formula & space group & case & theory & remark & result & expt. \\
\hline
Mg$_2$Cd$_2$HgTe$_5$ & Cm & -1% biaxial strain in the (001) plane & r2SCAN & - & electron effective mass 0.13 m_e & - \\
Nb4VB6 & Cmmm & - & rev-vdW-DF2 & - & density of states within about 0.4 eV of the Fermi level 0.344 states/eV per atom & - \\
Mg$_4$Pt$_2$PdZn & R-3m & - & r²SCAN+rVV10+SOC & - & density of states within about 0.2 eV of the Fermi level 0.322 states/eV per atom & - \\
FeCo2Ga3 & P4/mmm & - & SevenNet-0 (machine-learned potential) & - & volume 12 Å³/atom & - \\
wurtzite HgS & P6$_3$mc & - & PET-OMAD-S (machine-learned potential) & - & volume 25 Å³/atom & HgS (F-43m): volume 25.05 Å³/atom (diffraction) \\
Mg$_4$InSe$_5$ & I4/mmm & - & PBEsol & - & density of states within about 0.2 eV of the Fermi level 0.064 states/eV per atom & - \\
Ca$_3$RhCu & P2$_1$/m & - & MACE-MPA-0 (machine-learned potential) & - & volume 25 Å³/atom & - \\
Ir4B & R-3m & - & WC & - & density of states within about 0.2 eV of the Fermi level 0.932 states/eV per atom & - \\
Zr$_3$VIn$_2$C$_2$ & P3m1 & - & WC & doubtful: it includes the strain energy of another functional's geometry & formation energy -0.7 eV/atom & - \\
Ga$_2$AlB$_2$N$_5$ & R3m & - & PET-MAD-S 1.6 (machine-learned potential) & - & shear modulus (Hill average) 113.4 GPa; Young's modulus (Hill average) 294.1 GPa; elastic constant C11 359.6 GPa; elastic constant C12 217.0 GPa; elastic constant C13 97.18 GPa; elastic constant C33 644.3 GPa & - \\
Ga$_5$Al$_2$P$_3$Sb$_4$ & R3m & - & PET-OMat-S (machine-learned potential) & - & volume 26 Å³/atom & - \\
ZnWO4 & P1 & - & mBEEF & doubtful: it includes the strain energy of another functional's geometry & energy relative to the P2/c order 91.62 meV/atom & - \\
Zr$_2$CoSb & P2$_1$/m & - & optPBE-vdW & - & formation energy -0.5 eV/atom & - \\
Ba2CoWO6 & Fm-3m & - & r2SCAN & - & volume 13 Å³/atom & volume 13.33 Å³/atom (diffraction) \\
CoPd4Zn & P4/mmm & - & rVV10 & - & bulk modulus 157 GPa & - \\
Sr$_2$IrPtGa$_4$ & Amm2 & +1.5% biaxial strain in the (001) plane, other dimensions held & MS-PBEl & - & calculated band gap 0.0 eV & - \\
Rb$_2$SrF$_2$I$_2$ & I4/mmm & on the lattice of Rb2CaF2I2 & PBEsol & - & hole mass (harmonic mean over directions) 0.893 m_e; shear modulus (Hill average) 16.33 GPa; Young's modulus (Hill average) 41.55 GPa; elastic constant C11 77.64 GPa; elastic constant C12 30.70 GPa & - \\
FeCo4Pt6Ni & Pmm2 & - & HSE06 & doubtful: the cell isn't fully relaxed & calculated band gap 0.0 eV & - \\
Au$_2$HgSiSe$_4$ & Pmn2$_1$ & - & r2SCAN & - & density 7.470 g/cm³; mean distance to the nearest neighbour 2.380 Å; lattice constant a 8.043 Å; lattice constant b 7.456 Å; lattice constant c 6.958 Å; mean distance from the Au site to its 4 nearest neighbours 2.736 Å & - \\
TlLiZnS$_2$ & I-4m2 & - & r2SCAN & without LO-TO splitting & highest zone-center phonon 436 cm-1 & - \\
RbPdAu$_3$C$_6$N$_6$ & P312 & - & vdW-DF2 & doubtful: the average over energy may be far from the value at the Fermi level itself, and can even change the other way & density of states within about 0.4 eV of the Fermi level 0.330 states/eV per atom & - \\
FeGe2 & I4/mcm & - & MS-PBEl & - & density of states within about 0.2 eV of the Fermi level 0.369 states/eV per atom; spin polarisation near the Fermi level -2.68 %; largest spin moment on one atom 1.421 μB & ordered moment 1.2 μB (for Fe) \\
Zn$_3$STe$_2$ & C222 & -1.5% biaxial strain in the (001) plane & Stillinger-Weber (force field) & doubtful: it relaxed to a cell whose proportions differ from the given one's by over 8% & volume 24 Å³/atom & - \\
In$_7$P$_3$As$_3$Sb & Imm2 & +3.38% shear strain between [100] and [001] & r2SCAN & - & calculated band gap 0.2 eV & - \\
C$_4$H$_{10}$Br$_2$CuN$_{10}$ & P-1 & at 4 GPa & HSE06+D3(BJ) & doubtful & electron effective mass 5.59 m_e & - \\
PbLaPSe & R3m & - & LAK & - & formation energy -1.3 eV/atom & - \\
Rb2LiNiF6 & Fm-3m & spins alternating (111) planes & HSE06 & - & largest spin moment on one atom 1.048 μB & - \\
CrRu$_3$ & Pm-3m & - & MACE-MPA-0 (machine-learned potential) & - & longitudinal speed of sound in a polycrystal 6.522 km/s; transverse speed of sound in a polycrystal 3.683 km/s; elastic Debye temperature 511.6 K & - \\
K$_2$SrMnV$_2$O$_8$ & P-3m1 & - & r2SCAN & doubtful & hole mass (harmonic mean over directions) 7.537 m_e & - \\
CrCoPt$_6$ & P4mm & -2% biaxial strain in the (001) plane & r2SCAN & - & magnetic moment 0.0 μB/atom & - \\
MoFe$_2$Pt & I-4m2 & - & PBEsol & doubtful & formation energy -0.1 eV/atom & - \\
4Hb-TaS2 & P63/mmc & -1.5% uniaxial strain along [1-100] & LDA & - & calculated band gap 0.0 eV & - \\